ZnCa$_{2}$As$_{2}$ (I4/mmm)
functional: GW (G0W0 from PBEsol)
calculated E$_{g}$ (direct): 1.632 eV

AlCuNiNb (P4mm)
functional: DFT (PBE)
average volume per atom: 13.7 Å3/atom

NbCuO$_{3}$ (R-3c), +2% (0001) biaxial strain, out-of-plane dimension fixed
functional: HSE06 hybrid DFT
calculated E$_{g}$ (direct): 1.368 eV
measured: unstrained NbCuO3 (C2/m): smallest direct gap 2.09 eV (powder, diffuse reflectance)

Mn$_{2}$P (dimanganese phosphide) (P-62m), nonmagnetic calculation
functional: LAK
calculated energy band gap: 0.00 eV
measured: Mn2P (P-62m): band gap 0 eV (a metal, no gap)

Bi$_{2}$Pd$_{2}$Ba (P4/mmm)
functional: DFT-LDA
electronic DOS in a window of about ±0.2 eV centered on the Fermi energy: 0.527 states/eV per atom

LiLaPbP2 (Pmmm)
functional: DFT (PBEsol)
remark: doubtful: it includes the strain energy of another functional's geometry
E$_{f}$: -0.75 eV atom⁻¹

ordered TaGe$_{0.5}$Si$_{1.5}$ (Amm2), constrained to the W$_{2}$GeSi$_{3}$ lattice
functional: BLYP
electronic DOS in a window of about ±0.2 eV centered on the Fermi energy: 0.295 states/eV per atom

ordered Zr$_{0.25}$Hf$_{0.75}$Si (Cmc2$_{1}$), ordered Cmc21 structure with 50% unlike-atom pairs
functional: r2SCAN meta-GGA
mass per unit volume: 8.986 g/cm³
mean nearest-neighbour (NN) spacing: 2.580 Å
cell length a: 7.551 Å
cell length b: 10.49 Å
lattice parameter c: 6.896 Å